DFT results

Within r2SCAN, trigonal Al3B3As4Sb2 [P3m1, No. 156] (under biaxial strain of -1.5% in the (0001) plane) is found to have an ε_zz (z normal to the (0001) plane) of 0.564 %.

Within LDA, cubic MgHfPtZn [F-43m, No. 216] is found to have a lowest zone-center optical phonon frequency (negative if imaginary) of 111.4 cm-1.

orthorhombic Ba6SiGeO2 [Imm2, No. 44] (under 2 GPa) was studied in r2SCAN, where its lowest zone-center optical phonon frequency (negative if imaginary) equals 11.55 cm-1.

rhombohedral BiSb3STe5 [R3m, No. 160] was studied in rVV10, where its formation energy equals -0.16 eV atom⁻¹.

Within r2SCAN, Hf2In2N [R-3m] (at 4 GPa) is found to have a ΔV/V of -3.087 %.

Within r2SCAN, hexagonal Pd2Cu [P63/mmc, No. 194] is found to have an electronic DOS in a window of about ±0.2 eV centered on the Fermi energy of 1.002 states/eV per atom, a direction-averaged Drude plasma frequency of 6.402 eV, an ω_p (basal plane) of 6.860 eV, a bare c-axis plasma frequency ω_p,c of 5.371 eV, an orientationally averaged ρλ figure of merit of 6.488 10⁻¹⁶ Ω m² and a resistivity–mean free path product in the basal plane of 5.608 10⁻¹⁶ Ω m².

V5WN6 [P-62m] was studied in PBEsol, where its incompressibility equals 370 GPa.

LaAgCu4 [F-43m] was studied in PBEsol (remark: without LO-TO splitting), where its highest phonon wavenumber at q = 0 (without LO–TO splitting) equals 251 cm-1.

Bi4Se3STe2 [Pm] was studied in OFR2, where its effective mass of electrons equals 0.16 mₑ.

orthorhombic Ta2O5 [Cmmm, No. 65] was studied in r2SCAN, where its longest Ta bond length in the first coordination shell equals 2.205 Å.

orthorhombic In4AlPAs4 [Imm2, No. 44] (uniaxial ε_[100] = +3%, ε_⊥ = 0) was studied in HSE06, where its calculated min. direct gap equals 0.697 eV, its energy difference ΔE with respect to the unstrained lattice equals 8.265 meV/atom and its uniaxial stress (+ tensile, − compressive) equals 3.226 GPa.

trigonal Sn2TiS3Se3 [P3m1, No. 156] was studied in r²SCAN+D3(BJ)-ATM, where its effective mass of electrons equals 0.86 mₑ.

Within PBEsol, cubic TaPtTl [F-43m, No. 216] (remark: doubtful) is found to have a low-frequency dielectric constant of 28.5.

Within PBEsol, hexagonal CaH2 (input structure: Cmcm, No. 63) is found to have an average volume per atom of 10.7 Å^3/atom. Measurements on CaH2 (Pnma) find a volume of 12.23 Å³/atom (293 K, diffraction).

Within PET-OMat-S (machine-learned potential), tetragonal Zr3In2Si [P4/mmm, No. 123] is found to have a formation energy of -0.40 eV atom⁻¹.

Sr2CuGa [R3m] was studied in HSE06, where its formation energy equals -0.24 eV atom⁻¹.

Within MACE-MPA-0 (machine-learned potential), tetragonal NbAg5 [P4/mmm, No. 123] is found to have a formation energy of 0.09 eV atom⁻¹.

orthorhombic Sn2F3Br [Cmcm, No. 63] was studied in r²SCANh, where its calculated bandgap equals 3.38 eV.

tetragonal Pb4S2SeTe [I-4m2, No. 119] (under 1.5 GPa) was studied in r²SCAN+SOC, where its average volume per atom equals 28.5 Å^3/atom.

Within HSE12s, tetragonal PdCu4 [I4/m, No. 87] (remark: without LO-TO splitting) is found to have a highest phonon wavenumber at q = 0 (without LO–TO splitting) of 204 cm-1.

Within MACE-MPA-0 (machine-learned potential), orthorhombic Cu3AsS4 [Pmn21, No. 31] (under biaxial strain of +1% in the (100) plane, other dimensions fixed) is found to have an energy difference ΔE with respect to the unstrained lattice of 1.632 meV/atom and an average in-plane normal stress (+ tensile, − compressive) of 1.379 GPa.

Within SevenNet-l3i5 (machine-learned potential), V4GeTe8 [F-43m] is found to have a formation energy of -0.34 eV atom⁻¹.

Within rVV10, AlB2-type NbB2 [P6/mmm] is found to have an electronic DOS in a window of about ±0.4 eV centered on the Fermi energy of 0.359 states/eV per atom.

rhombohedral NaLuSb2O6 [R3, No. 146] was studied in r²SCAN+D3(BJ)-ATM, where its low-frequency dielectric constant equals 14.1.